DFT results

| Crystal | Space group | Case | lab value | Functional | Remark | Result |
|---|---|---|---|---|---|---|
| TiNbAlC | P-6m2, hexagonal | P-6m2 ordered phase, 33% dissimilar pairs | - | PET-MAD-S 1.6 (machine-learned potential) | - | cell volume per atom 14.1 Å^3/atom |
| zinc-blende indium antimonide | F-43m, cubic | - | highest zone-centre phonon 184.8 cm⁻¹ | DFT (r2SCAN) | without LO-TO splitting | highest Γ-point phonon frequency 174 cm⁻¹ |
| HfMoN2 | P-6m2, hexagonal | - | - | DFT-PBE | doubtful: it includes the strain energy of another functional's geometry | enthalpy of formation -0.87 eV per atom |
| Mn2Co3Pt3 | Pmm2, orthorhombic | - | - | PET-OMat-S (machine-learned potential) | - | enthalpy of formation -0.14 eV per atom |
| KYS2 | R-3m | - | - | DFT (LDA) | - | theoretical smallest valence-to-conduction band gap at the same k-point 2.849 eV |
| ScTlMo2O8 | P-3m1, trigonal | -1.2% uniaxial strain parallel to [0001] | - | DFT (LDA) | - | harmonic mean of the directional hole effective masses 1.167 m₀ |
| Cs2AgYF6 | P4/mmm | P4/mmm order with 33% unlike pairs | - | DFT (LDA) | - | theoretical VBM–CBM gap 0.72 eV |
| Cs2Se3 | Cmc2_1, orthorhombic | - | - | DFT (r2SCAN) | - | theoretical smallest valence-to-conduction band gap at the same k-point 1.125 eV |